First-principles data

Crystal, Symmetry, Case, Method, Remark, Result, experiment
VSSe, No. 186, using the SnSSe cell parameters, PBE+D3(BJ), -, nearest-neighbor distance averaged over all atoms 2.490 angstrom; avg. NN distance at the V site (6 neighbors) 2.525 angstrom, -
Na2AgAl3O6, No. 12, "C2/m-ordered, unlike-pair fraction 56%", MACE-MPA-0 (machine-learned potential), -, total energy minus that of the C2/m configuration in which 67% of pairs are unlike -5.140 meV per atom, -
Mo5Ni, Cmmm, at 7.5 GPa, DFT-PBEsol, -, volume per atom 14.2 A^3/atom, -
Sc2B3N5, No. 5, -, DFT (LDA), doubtful, electron effective mass m* 1.33 m_e, -
PbSnTe2, Pmma, -0.5% biaxial strain in the (001) plane, DFT-PBEsol, doubtful, electronic density of states near the Fermi level (within about 0.2 eV) 0.120 states/eV per atom, -
Sc2V2NiAu, No. 123, -, DFT-PBE, -, theoretical band-gap energy 0.00 eV, -
Sr2ZrHfO6, P4mm, -, SevenNet-l3i5 (machine-learned potential), -, bulk modulus B0 145 GPa, -
HfNb2TiSi4, R3m, -, rSCAN, -, electronic density of states near the Fermi level (within about 0.2 eV) 0.578 states/eV per atom, -
cubic Na3SbS4, -, -, DFT (LDA), -, theoretical band-gap energy 1.79 eV, -
InBN2, No. 115, +0.5% axial strain in the [110] direction, HSE06@PBE, -, theoretical minimum vertical band gap 1.783 eV, -
Y3Cr6Si2, No. 121, -, DFT-PBE, -, largest on-site spin moment 2.650 Bohr magnetons, -
HfSnTe2Se2, -, nanosheet, revPBE, -, electronic density of states near the Fermi level (within about 0.2 eV) 0.282 states/eV per atom, -
CsAgCl2, Cmcm, -, DFT-HSE06, -, theoretical band-gap energy 3.83 eV, "band gap = 4.17 eV (powder, UV-vis absorption)"
LaLuO3, P3m1, -1% biaxial strain in the (0001) plane, DFT-PBEsol, -, εzz (z normal to the (0001) plane) 1.176 %, -
SnHfSi2O8, No. 44, -, DFT-PBEsol, -, electron effective mass m* 0.33 m_e, -
Ga3AlAs4, I-42m, -, SCAN, -, electron effective mass m* 0.06 m_e, -
PtIrGeSi, Pmn21, -2% uniaxial strain along [010], DFT-PBEsol, -, volume per atom 15.0 A^3/atom, -
TiOHCl, No. 25, -, DFT-PBE, -, volume per atom 13.0 A^3/atom, -
Cd5SSe4, R3m, "+3% biaxial strain in the (001) plane, other dimensions held", DFT-PBEsol, -, electron effective mass m* 0.05 m_e, -
SnSiC2, Pmm2, -, DFT-r2SCAN, -, electronic density of states near the Fermi level (within about 0.2 eV) 0.319 states/eV per atom, -
wurtzite ZnSe, -, "(0001) biaxial strain, ε = -2%", DFT-PBE, doubtful, average ε∞ 7.162; n∞ (orientational average) 2.676, "unstrained ZnSe (F-43m): electronic permittivity = 5.9, refractive index = 2.44 (at 2300 nm)"
AgAuO, No. 67, -, DFT-PBE, -, volume per atom 18.6 A^3/atom, -
HfZr3O8, I-42m, "+1.6% biaxial strain in the (110) plane, other dimensions held", DFT-PBE, -, theoretical band-gap energy 4.14 eV, -
ZrTi2SnS8, C2/m, +3% uniaxial strain along [100], GFN1-xTB (tight binding), doubtful: it relaxed to a cell whose proportions differ from the given one's by over 8%, volume per atom 18.2 A^3/atom, -
In2Al2AsSb3, Pmm2, -, vdW-DF-C09, doubtful: the gap is so narrow that the bands may be crossed or inverted, theoretical band-gap energy 0.08 eV, -
ordered Ta0.5Nb0.5N, No. 8, +2.4% axial strain in the [001] direction, revTPSS, -, electronic density of states near the Fermi level (within about 0.4 eV) 0.128 states/eV per atom, -
Be2TaScSi2, P-3m1, at 4 GPa, DFT-PBE, -, volume per atom 13.4 A^3/atom, -
ordered Rb0.5K0.5AlF4, No. 65, -, DFT-PBEsol, -, static relative permittivity 9.0, -
cubic double perovskite Ba2CaOsO6, -, "biaxially strained by +2.25% in the (111) plane, cell otherwise fixed", DFT-PBEsol, -, magnetization M 0.19 μ_B/atom, -
Y2O3, P6/mmm, started as P-62m, MACE-MPA-0+D3(BJ) (machine-learned potential), -, volume per atom 18.8 A^3/atom, "Y2O3 (Ia-3): volume = 15.07 Å³/atom (298 K, diffraction)"
WS2, -, sheet, HSE06@PBE, -, ionisation energy 5.88 eV, -
InGa3Al2N6, Cm, -1% biaxial strain in the (001) plane, mBJ, -, electron effective mass m* 0.28 m_e, -